Computed values

In the lab, unstrained In0.5Ga0.5P (alloy, F-43m) shows a band gap of 1.85 eV (direct). When ordered In0.5Ga0.5P (P3m1) (+4.5% shear deformation between [11-20] and [1-100]) is calculated with HSE06@PBE, the calculated smallest direct gap is 1.240 eV.
Experimentally, KSbO3 (R-3) has a = 5.361, c = 18.211 Å (diffraction). We ran DFT-PBEsol on potassium metaantimonate (KSbO3) (R-3) and found that its lattice constant a is 5.400 Å, its lattice constant c is 18.21 Å, its density is 4.525 g/cm³, its mean distance to the nearest neighbour is 2.117 Å and its shortest distance from K to another atom is 2.575 Å.